Calculated properties

1. trigonal barium magnesium oxide BaMgO2 in P3121: HSE06 theoretical electronic band gap 4.7 eV
2. hexagonal Ca3TeSe2 in P63/mmc: r2SCAN+rVV10 theoretical electronic band gap 1.8 eV
3. (210) cubic Mo-In compound Mo3In surface in Pm-3n: r²SCAN surface energy γ 2.5 J/m2
4. Sr2MnFe3As4 in P42/mcm, (001) surface: r²SCAN surface energy γ 0.7 J/m2
5. rhombohedral Sc18GeTe28 in R3: r2SCAN+rVV10 compression modulus 35 GPa
6. perovskite KZnF3: PBEsol average volume per atom 13 Å3/atom [experimental value: volume = 13.29 Å³/atom (diffraction)]
7. (1-10) triclinic La8AuGaAl6O24 surface in P-1: r²SCAN surface energy γ 1.3 J/m2
8. Sc2ZrO5 in C2/c: r²SCAN formation energy -3.8 eV atom⁻¹